DFT results

MnCo3 (space group P-6m2)
functional: MEAM (force field)
remark: without LO-TO splitting
maximum zone-center phonon frequency (no LO-TO splitting): 265 cm⁻¹

Pt3Zn3AlPb (space group Amm2)
functional: MACE-MPA-0 (machine-learned potential)
remark: doubtful: it relaxed to a cell whose proportions differ from the given one's by over 8%; without LO-TO splitting
maximum zone-center phonon frequency (no LO-TO splitting): 264 cm⁻¹

Ta2SeS (space group P-6m2)
functional: PBEsol
remark: without LO-TO splitting
maximum zone-center phonon frequency (no LO-TO splitting): 349 cm⁻¹

NaTl-type LiGa
functional: PBEsol
remark: without LO-TO splitting
maximum zone-center phonon frequency (no LO-TO splitting): 365 cm⁻¹

Ga2AlAs3 (space group I-4m2)
functional: PBE
remark: without LO-TO splitting
maximum zone-center phonon frequency (no LO-TO splitting): 363 cm⁻¹

Y2ScInN4 (space group C2/m)
functional: PET-MAD-S 1.6 (machine-learned potential)
remark: without LO-TO splitting
maximum zone-center phonon frequency (no LO-TO splitting): 577 cm⁻¹

In3PAs2 (space group Pmm2)
functional: PBEsol
remark: without LO-TO splitting
maximum zone-center phonon frequency (no LO-TO splitting): 315 cm⁻¹

IrCuAl4 (space group Cmmm)
functional: PET-OMat-S (machine-learned potential)
remark: without LO-TO splitting
maximum zone-center phonon frequency (no LO-TO splitting): 388 cm⁻¹

YScInN3 (space group I4mm), +2% biaxial strain in the (100) plane
functional: r²SCAN
remark: without LO-TO splitting
maximum zone-center phonon frequency (no LO-TO splitting): 569 cm⁻¹

ReNiBi (space group F-43m)
functional: RPBE
remark: doubtful: differences from other cells or methods may come from unequal k-meshes, smearings or other settings; without LO-TO splitting
maximum zone-center phonon frequency (no LO-TO splitting): 201 cm⁻¹

hexagonal CrSi2
functional: PBEsol
remark: without LO-TO splitting
maximum zone-center phonon frequency (no LO-TO splitting): 483 cm⁻¹
measured: highest zone-centre phonon = 456 cm⁻¹ (single crystal, 295 K, circularly polarised Raman)

PbGeSi2O8 (space group C2)
functional: MACE-MPA-0+D3(BJ) (machine-learned potential)
remark: without LO-TO splitting
maximum zone-center phonon frequency (no LO-TO splitting): 1030 cm⁻¹

TaPbSe2 (space group P-6m2), -2% uniaxial strain along [11-20]
functional: PBEsol
remark: without LO-TO splitting
maximum zone-center phonon frequency (no LO-TO splitting): 284 cm⁻¹

LaScO3 (space group P3m1)
functional: PBEsol
remark: without LO-TO splitting
maximum zone-center phonon frequency (no LO-TO splitting): 577 cm⁻¹

AlSb (space group F-43m)
functional: LDA
remark: without LO-TO splitting
maximum zone-center phonon frequency (no LO-TO splitting): 316 cm⁻¹
measured: highest zone-centre phonon = 319 cm⁻¹ (infrared reststrahlen reflectivity)

ZrO2 (space group P42/nmc), -1.2% biaxial strain in the (001) plane
functional: rigid-ion Morse (force field)
remark: doubtful; without LO-TO splitting
maximum zone-center phonon frequency (no LO-TO splitting): 751 cm⁻¹
measured: unstrained ZrO2 (tetragonal, P42/nmc): highest zone-centre phonon = 648 cm⁻¹ (powder, Raman spectroscopy)

CsCl-type RuSi (space group Pm-3m), -4.5% uniaxial strain along [001], other dimensions held
functional: PET-MAD-S 1.6 (machine-learned potential)
remark: without LO-TO splitting
maximum zone-center phonon frequency (no LO-TO splitting): 289 cm⁻¹

BaTiO3 (space group Amm2), +1.5% biaxial strain in the (001) plane
functional: PBE
remark: without LO-TO splitting
maximum zone-center phonon frequency (no LO-TO splitting): 545 cm⁻¹
measured: unstrained BaTiO3 (Amm2): highest zone-centre phonon = 532 cm⁻¹ (Raman scattering)

SiGe (space group P-3m1), -1.5% uniaxial strain along [0001]
functional: GFN1-xTB (tight binding)
remark: without LO-TO splitting
maximum zone-center phonon frequency (no LO-TO splitting): 402 cm⁻¹
measured: Si0.5Ge0.5 (diamond-type random alloy, Fd-3m): highest zone-centre phonon = 490 cm⁻¹ (film, 300 K, Raman scattering)

LiMg7 (space group P-6m2), +1% biaxial strain in the (0001) plane
functional: CHGNet 0.3.0 (machine-learned potential)
remark: without LO-TO splitting
maximum zone-center phonon frequency (no LO-TO splitting): 228 cm⁻¹

Al2Cu (space group P-3m1), +1% uniaxial strain along [1-100]
functional: EAM (force field)
remark: doubtful: it relaxed to a cell whose proportions differ from the given one's by over 8%; without LO-TO splitting
maximum zone-center phonon frequency (no LO-TO splitting): 327 cm⁻¹

Hg2Zn2TeSe3 (space group Fmm2), on the lattice of Cd2Zn2TeSe3
functional: PBE
remark: without LO-TO splitting
maximum zone-center phonon frequency (no LO-TO splitting): 196 cm⁻¹

CsSnI2Br (space group P4/mmm), +2.4% biaxial strain in the (001) plane
functional: MACE-MPA-0+D3(BJ) (machine-learned potential)
remark: without LO-TO splitting
maximum zone-center phonon frequency (no LO-TO splitting): 52 cm⁻¹

Mg3Sb2 (space group P-3m1)
functional: r²SCAN
remark: without LO-TO splitting
maximum zone-center phonon frequency (no LO-TO splitting): 251 cm⁻¹

SrPd2As2 (space group P4/mmm)
functional: PBE
remark: without LO-TO splitting
maximum zone-center phonon frequency (no LO-TO splitting): 201 cm⁻¹

In4AlAs2Sb3 (space group R3m)
functional: PET-OMAD-S (machine-learned potential)
remark: without LO-TO splitting
maximum zone-center phonon frequency (no LO-TO splitting): 311 cm⁻¹

Al2NP (space group R3m), +2.4% biaxial strain in the (0001) plane, other dimensions held
functional: PET-OMat-S+D3(BJ) (machine-learned potential)
remark: without LO-TO splitting
maximum zone-center phonon frequency (no LO-TO splitting): 627 cm⁻¹

GeSiC2 (space group P-4m2)
functional: PBE
remark: without LO-TO splitting
maximum zone-center phonon frequency (no LO-TO splitting): 762 cm⁻¹

PdMg3 (space group Pm-3m)
functional: LAK
remark: without LO-TO splitting
maximum zone-center phonon frequency (no LO-TO splitting): 319 cm⁻¹

TiW (space group Cmmm), +3% uniaxial strain along [010]
functional: PBEsol
remark: without LO-TO splitting
maximum zone-center phonon frequency (no LO-TO splitting): 237 cm⁻¹

Sc3TlN (space group Pm-3m)
functional: MACE-MPA-0 (machine-learned potential)
remark: without LO-TO splitting
maximum zone-center phonon frequency (no LO-TO splitting): 370 cm⁻¹

Mg2ZrSnO6 (space group I4/m)
functional: rigid-ion Morse (force field)
remark: without LO-TO splitting
maximum zone-center phonon frequency (no LO-TO splitting): 987 cm⁻¹